Simulation summary

1. GaNi₃Mn, (110) slab, ~8 Å thick, indexed on the ordered crystal's axes, outermost Ni replaced by Pt: HSE06 (remark: doubtful: the cells may differ in a second way, such as a distortion that only some of them made, so their differences needn't come from the stated change) total magnetic moment per atom 1.2 μ_B/atom
2. FeMnSr₃O₇ (space group I4mm): HSE06 (remark: doubtful) spin polarization around the Fermi energy 99.92 %
3. MoWNb₂ (space group F-43m): r2SCAN lattice parameter a 6.441 Å, ρ 11.57 g/cm3, average nearest-neighbour interatomic distance 2.789 Å, shortest interatomic contact 2.789 Å
4. Zr₂HfCa₃N₆ (space group C2/m): r2SCAN (remark: doubtful) conduction-band effective mass 0.30 m_0
5. Nb₂Hf₃C₃N₂ (space group I4/mmm): PBEsol E_form -1.2 eV per atom
6. Ga3BAs4 (space group P3m1), neutral H interstitial, 32-atom cell, from the pure elements: PET-OMat-S (machine-learned potential) E_f -0.1 eV
7. Al₃B₂P₅ (space group Imm2): r2SCAN lattice parameter a 3.570 Å, b lattice parameter 18.38 Å, unit-cell parameter c 5.072 Å, ρ 2.569 g/cm3, average nearest-neighbour interatomic distance 2.122 Å, average distance from B to its 4 nearest neighbors 2.060 Å
8. Cu2CrGaO4 (space group C2/m): HSEsol calculated widest gap in the density of states around EF 2.954 eV, calculated gap between the highest occupied and lowest unoccupied levels 2.954 eV, maximum site-projected spin moment 2.583 μB; vs measured: CuGa0.5Cr0.5O2 (alloy, rhombohedral delafossite, R-3m): band gap = 2.86 eV (film, 10 K, UV-Vis transmittance)
9. AuNi₂ZrHf (space group Cmmm): r2SCAN average distance from Zr to its 6 nearest neighbors 2.649 Å
10. ZnSr₄ (space group I4/m): PET-MAD-S 1.6 (machine-learned potential) V/N 45 Å3/atom
11. PrCo2B2 (space group I4/mmm): HISS calculated energy gap 0.0 eV
12. Zn₄Cd₄S₅Te₃ (space group P3m1), neutral Zn vacancy (next to 3 S and 1 Te), 48-atom supercell: r2SCAN average outward movement of the atoms coordinating the defect site 0.157 Å, max. displacement of host atoms 0.311 Å